{"formula": "AlAg2Sc", "sg": "Fm-3m", "xc": "PBE", "average volume per atom [Å^3/atom]": 18.1, "observed": "volume 17.68 Å³/atom (diffraction)"}
{"formula": "PbMg", "sg": "Pmma", "case": "+3% biaxial strain in the (001) plane", "xc": "PBEsol", "unit-cell parameter a [Å]": 5.494, "unit-cell parameter b [Å]": 3.651, "unit cell dimension c [Å]": 5.136, "crystal density [g/cc]": 7.463, "mean nearest-neighbour (NN) spacing [Å]": 3.150, "shortest Mg nearest-neighbour distance [Å]": 3.150}
{"formula": "Sn4S5Se3", "sg": "Cm", "case": "Cm order with 33% unlike pairs", "xc": "PBEsol0", "calculated bandgap [eV]": 2.13, "observed": "SnS1.25Se0.75 (alloy, P-3m1): optical gap 1.71 eV (300 K, piezoreflectance)"}
{"formula": "Cu3Au-type InAg3", "xc": "LDA", "remark": "doubtful", "electronic DOS in a window of about ±0.2 eV centered on the Fermi energy [states/eV per atom]": 0.285}
{"formula": "CrAs", "sg": "Pnma", "case": "-1.6% biaxial strain in the (100) plane", "xc": "PBE", "average volume per atom [Å^3/atom]": 15.5, "observed": "unstrained CrAs (Pnma): volume 15.57 Å³/atom (diffraction)"}
{"formula": "Ga4P2AsSb", "sg": "Amm2", "case": "-1.5% uniaxial strain along [100]", "xc": "SevenNet-0 (machine-learned potential)", "strain energy per atom [meV per atom]": 1.124, "tension-positive uniaxial stress [GPa]": -1.033}
{"formula": "ordered ZnSe0.5Te0.5", "sg": "R3m", "case": "+1.5% biaxial strain in the (0001) plane", "xc": "HSE06@PBE", "calculated lowest direct band-gap energy E_dir [eV]": 1.394, "observed": "unstrained ZnSe0.5Te0.5 (alloy, F-43m): band gap 2.3 eV"}
{"formula": "WO3", "sg": "P4/nmm", "xc": "MACE-MPA-0 (machine-learned potential)", "G_Hill [GPa]": 94.66, "VRH Young's modulus [GPa]": 240.3, "energy per atom referenced to the P4/ncc structure [meV per atom]": 0.170, "Poisson's ratio from the Hill-averaged bulk and shear moduli": 0.269, "polycrystalline longitudinal sound velocity [km/s]": 6.712, "transverse acoustic velocity v_T in polycrystalline form [km/s]": 3.772}
{"formula": "orthorhombic ZnGeN2", "sg": "Pna21", "case": "+2% biaxial strain in the (001) plane, other dimensions held", "xc": "HSE06@PBE", "calculated lowest direct band-gap energy E_dir [eV]": 2.736, "observed": "unstrained ZnGeN2 (Pna21): band gap 3.3 eV (approximate value)"}
{"formula": "WAlCrN3", "sg": "R32", "xc": "BLYP", "calculated bandgap [eV]": 0.21}
{"formula": "SnAgLi2", "sg": "Fm-3m", "xc": "RPBE", "electronic DOS in a window of about ±0.2 eV centered on the Fermi energy [states/eV per atom]": 0.314, "average Fermi velocity [10⁵ m/s]": 10.11}
{"formula": "Bi3Sb", "sg": "R3m", "case": "+1.5% biaxial strain in the (0001) plane, other dimensions held", "xc": "PBEsol", "remark": "without LO-TO splitting", "highest optical phonon frequency at Γ [1/cm]": 125}
{"formula": "LuYO3", "sg": "P3m1", "case": "+3.6% biaxial strain in the (0001) plane", "xc": "PBE", "remark": "without LO-TO splitting", "highest optical phonon frequency at Γ [1/cm]": 492}
{"formula": "wurtzite AlN", "sg": "P63mc", "case": "+1.2% shear strain between [0001] and [1-100]", "xc": "RPBE+D4", "low-frequency dielectric constant": 8.4, "observed": "unstrained AlN (wurtzite, P63mc): static permittivity 8.5 (300 K)"}
{"formula": "In2NP", "sg": "P-4m2", "xc": "r²SCAN", "average volume per atom [Å^3/atom]": 20.3}
{"formula": "RuCo4Cu", "sg": "C2/m", "case": "-2.4% uniaxial strain along [100]", "xc": "PBE", "unit-cell parameter a [Å]": 8.274, "unit-cell parameter b [Å]": 2.554, "unit cell dimension c [Å]": 7.148, "crystal density [g/cc]": 9.696, "mean nearest-neighbour (NN) spacing [Å]": 2.480, "shortest Ru nearest-neighbour distance [Å]": 2.481}